compound, symmetry, case, functional, remark, result, measured
ordered Ga0.25Al0.75N, "P3m1, No. 156", -, DFT (LDA), -, V/N 10.5 Å^3/atom, -
CoTiSbO6, P42nm, -, PBE+U, -, V/N 11.0 Å^3/atom, -
HfSnS2Se2, "P3m1, No. 156", under 4 GPa, optB88-vdW, without LO-TO splitting, top zone-centre optical mode 332 cm⁻¹, -
ZnHgAsBr, R3m, -, DFT-r2SCAN, -, enthalpy of formation -0.38 eV atom⁻¹, -
CoAsP, "P2_1, No. 4", -1.2% isotropic strain within the (001) plane, DFT-PBE, doubtful, mean in-plane stress σ∥ (positive = tensile) -4.325 GPa, -
ordered Ta0.5Nb0.5C, "P-6m2, No. 187", -, DFT-PBEsol, -, a-axis length 3.025 angstrom; cell length c 5.714 angstrom; density 10.92 g/cm^3; average nearest-neighbor distance ⟨dNN⟩ 2.254 angstrom, -
B1-MoN, Fm-3m, -, DFT-PBE, -, electronic density of states near the Fermi level (within about 0.2 eV) 0.859 states/eV per atom; ⟨vF⟩ 5.914 10⁵ m/s, -
Ta2NbAl9, "Fmmm, No. 69", "ε_[001] = -0.8%, uniaxial", DFT-PBE, -, distance from tantalum to the furthest atom in its first coordination sphere 2.886 angstrom; avg. transverse strain εT 0.108 %, -
CuSbPCl, P3m1, -, PBE+D3(BJ), -, directionally averaged hole effective mass (harmonic mean) 0.651 mₑ, -
CoPd2Ni, "P4/mmm, No. 123", +3% isotropic strain within the (110) plane, EAM (force field), -, E_strain 18.68 meV atom⁻¹; mean in-plane stress σ∥ (positive = tensile) 7.456 GPa, -
NbMo2CrN4, "P-3m1, No. 164", -, WC, -, electronic density of states near the Fermi level (within about 0.2 eV) 0.429 states/eV per atom, -
Ag3In5, "Amm2, No. 38", -, DFT-PBEsol, doubtful, cell length c 11.54 angstrom, -
ordered GaTe0.5Se0.5, "P-6m2, No. 187", "ε_[11-20] = -1.6%, uniaxial", SevenNet-0+D3(BJ) (machine-learned potential), -, V/N 27.0 Å^3/atom, -
cubic perovskite SrSnO3, -, -, DFT-PBE, -, incompressibility 141 GPa, -
ordered Hf0.75Zr0.25N, "C2/m, No. 12", -, PET-OMat-S (machine-learned potential), -, V/N 11.8 Å^3/atom, -
La2O3, "P-3m1, No. 164", -2.4% isotropic strain within the (10-10) plane, DFT (LDA), -, V/N 15.2 Å^3/atom, unstrained La2O3 (Ia-3): volume = 18.62 Å³/atom (diffraction)
ordered SnS0.5Se0.5, "Amm2, No. 38", -, DFT-r2SCAN, -, calculated minimum vertical band gap 0.775 eV, -
NaCl-type CaSe, -, -, r2SCAN+D3(BJ)-ATM, -, V/N 25.7 Å^3/atom, -
KCeTiO4, P4/nmm, -, MACE-MPA-0 (machine-learned potential), -, G_Hill 43.41 GPa; Hill-averaged Young's modulus 111.2 GPa; stiffness matrix element C11 159.5 GPa; stiffness matrix element C12 40.84 GPa; stiffness matrix element C13 60.80 GPa; stiffness matrix element C33 117.3 GPa, -
Hf2VTiO8, "C222, No. 21", -, DFT-PBEsol, doubtful, electronic density of states near the Fermi level (within about 0.4 eV) 0.269 states/eV per atom; spin polarisation near the Fermi level 92.50 %, -
beta′-MgAg, -, -, PW91, -, electronic density of states near the Fermi level (within about 0.2 eV) 0.285 states/eV per atom; ⟨vF⟩ 12.80 10⁵ m/s, -
RbZn2BO3F2, "R32, No. 155", -, DFT-r2SCAN, -, directionally averaged hole effective mass (harmonic mean) 2.030 mₑ, -
Sb2Se3, Pnma, "+2.25% biaxial strain in the (100) plane, other dimensions held", PBE+D3(BJ), -, electron effective mass 0.33 mₑ, unstrained Sb2Se3 (Pnma): electron mass = 2.2 m_e
CdZnGa4O8, F-43m, -, HSE06@PBE, -, calculated VBM–CBM gap 3.60 eV, -
GeSiO4, C2221, "+3% biaxial strain in the (001) plane, other dimensions held", PBEsol+D3(BJ), -, E_strain 2.676 meV atom⁻¹; mean in-plane stress σ∥ (positive = tensile) 1.530 GPa, -
ordered Zr0.5Ti0.5O2, "Cmmm, No. 65", +0.5% isotropic strain within the (001) plane, DFT-PBEsol, -, distance from titanium to the furthest atom in its first coordination sphere 1.993 angstrom; strain perpendicular to the (001) plane -0.330 %, -
Sr3CoFe2O6, "P4/mmm, No. 123", -, DFT-PBEsol, -, enthalpy of formation -1.98 eV atom⁻¹, -
CoNi2Si6, "Immm, No. 71", -2.4% isotropic strain within the (001) plane, GFN1-xTB (tight binding), -, V/N 14.2 Å^3/atom, -
face-centered cubic Al, -, -, RPBE, -, incompressibility 85 GPa, "bulk modulus = 75 GPa (pure, soft)"
BiS2, C2/m, +0.8% uniaxial strain along [100], MACE-MPA-0+D3(BJ) (machine-learned potential), -, V/N 23.2 Å^3/atom, -
ordered InSb0.5As0.5, "P-4m2, No. 115", P-4m2 atomic arrangement with 67% mixed pairs, DFT-PBE, -, ΔE relative to the Pmm2 configuration 2.245 meV atom⁻¹, -
Fe8Co5Pd3, "Cmm2, No. 35", +1.5% isotropic strain within the (001) plane, PET-OMat-S (machine-learned potential), -, E_strain 4.405 meV atom⁻¹; mean in-plane stress σ∥ (positive = tensile) 3.692 GPa, -